First-principles data

| Formula | Symmetry | System | Theory | Remark | Result | measured |
|---|---|---|---|---|---|---|
| monoclinic C5H5ClIAs | P2_1/m | at 2 GPa | r2SCAN+D3(BJ) | doubtful | reciprocal of the direction-averaged inverse hole effective mass 2.355 m0 | - |
| gallium scandium nitride (GaSc<sub>2</sub>N<sub>3</sub>) | Cmcm | Cmcm configuration, 22% heteroatomic pairs | optB88-vdW | doubtful: it includes the strain energy of another functional's geometry | total energy with respect to the Amm2-ordered phase -20.97 meV per atom | - |
| BaGe<sub>3</sub>S<sub>4</sub> | Cmmm | - | DFT-PBEsol | - | cell volume per atom 22 Å3/atom | - |
| La2Pd4GaAl3 | P-4m2 | -3.6% uniaxial strain along [001], other dimensions held | vdW-DF | - | electronic DOS in a window of about ±0.2 eV centered on the Fermi energy 0.593 states/eV per atom | - |
| vanadium nickel silicide (VNi<sub>2</sub>Si<sub>3</sub>) | I-42d | - | DFT-r2SCAN | - | electronic DOS in a window of about ±0.4 eV centered on the Fermi energy 0.433 states/eV per atom; DOS spin polarization near E<sub>F</sub> 58.77 %; highest spin moment of any atom 0.900 Bohr magnetons; total energy with respect to the P-4m2-ordered phase -9.414 meV per atom | - |
| Mn-Fe-Co-Ni compound MnFeCoNi | R3m | +4.5% (0001) biaxial strain, out-of-plane dimension fixed | DFT-r2SCAN | - | total magnetic moment per atom 2.2 μB/atom | unstrained MnFeCoNi (fcc, Fm-3m): saturation moment per atom 0.19 μB (as-cast, not at 0 K) |
| HfTiV2N4 | Pmm2 | +1.6% uniaxial strain along [001] | DFT-r2SCAN | - | cell parameter a 3.011 angstrom; b 4.265 angstrom; lattice constant c 6.103 angstrom; ρ 8.142 g/cm³; average nearest-neighbor distance 2.083 angstrom; min. Ti–1NN distance 2.063 angstrom | - |
| Zr-V-Rh compound ZrV<sub>3</sub>Rh<sub>12</sub> | Im-3m | - | PET-MAD-S 1.6 (machine-learned potential) | - | lowest optical-branch frequency at the BZ center (negative for an imaginary mode) 99.16 cm^-1 | - |
| HgZnSe2 | Pmc21 | - | revPBE0 | - | theoretical lowest direct bandgap 1.645 eV | - |
| Ag-Cu-Al compound Ag<sub>4</sub>CuAl<sub>5</sub> | P4/mmm | in the unit cell of Rh<sub>4</sub>CuAl<sub>5</sub> | DFT-r2SCAN | doubtful: two programs disagree under PBEsol | optical constant n at 193 nm 0.817; extinction coefficient κ (λ = 193 nm) 1.656 | - |
| Zr-Co-Sn compound Zr<sub>2</sub>Co<sub>2</sub>Sn | P4/mbm | uniaxially strained by +3% along [001] | DFT-PBEsol | - | cell volume per atom 17 Å3/atom | - |
| lead zirconium oxide (PbZrO<sub>3</sub>) | R-3c | - | revTPSS | - | cell volume per atom 14 Å3/atom | PbZrO3 (Pbam): volume 14.27 Å³/atom (100 K, diffraction) |